Calculated properties

According to PBE, In₃GaP₄ (Cm, no. 8) has a volume of 25 Å³ per atom.
At the MACE-MPA-0 (machine-learned potential) level, Sn₃Sb₄ (P6₃/m, no. 176) (4.5 GPa) shows a volume of 26 Å³ per atom.
According to PBEsol, SrMg₂Bi₂ (P-3m1, no. 164) has a volume of 31 Å³ per atom.
At the WC level, HgZnS₂ (P6₃mc, no. 186) shows a volume of 23 Å³ per atom.
According to PBEsol, HfCrN₂ (P-6, no. 174) has a volume of 11 Å³ per atom.
According to PBEsol, spinel MgRh₂O₄ (under biaxial strain of +2% in the (111) plane) has a volume of 11 Å³ per atom. Measurements on unstrained MgRh2O4 (Fd-3m) find a volume of 11.08 Å³/atom (diffraction).
At the PBE+D3(BJ) level, TaW₂MoS₈ (Pmm2, no. 25) (uniaxial strain ∥ [100]: +1.6%) shows a volume of 18 Å³ per atom.
According to Tersoff (force field), Ge₃Si₇ (Cm, no. 8) (under biaxial strain of +1% in the (100) plane) has a volume of 21 Å³ per atom.
According to PBEsol, MnAg2Sn (Fm-3m) has a volume of 18 Å³ per atom.
At the PBE level, BaSrV₂S₆ (P-6m2, no. 187) shows a volume of 22 Å³ per atom.
At the PET-MAD-S 1.6 (machine-learned potential) level, GaAlNP (Pmm2, no. 25) shows a volume of 15 Å³ per atom.
According to r²SCAN+rVV10, WMo₆ (Fmmm, no. 69) (under biaxial strain of +1.5% in the (001) plane) has a volume of 16 Å³ per atom.
According to AM05, TiMoRu2 (P4/mmm) has a volume of 14 Å³ per atom.
At the PET-OMAD-S (machine-learned potential) level, SnGeSi (P3m1, no. 156) shows a volume of 25 Å³ per atom.
According to PBE+D3(BJ), VSnS₂Se₂ (P-6m2, no. 187) (6 GPa) has a volume of 18 Å³ per atom.
According to MACE-MPA-0 (machine-learned potential), Nb5N6 (P63/mcm) has a volume of 11 Å³ per atom. As measured, it has a volume of 11.02 Å³/atom (diffraction).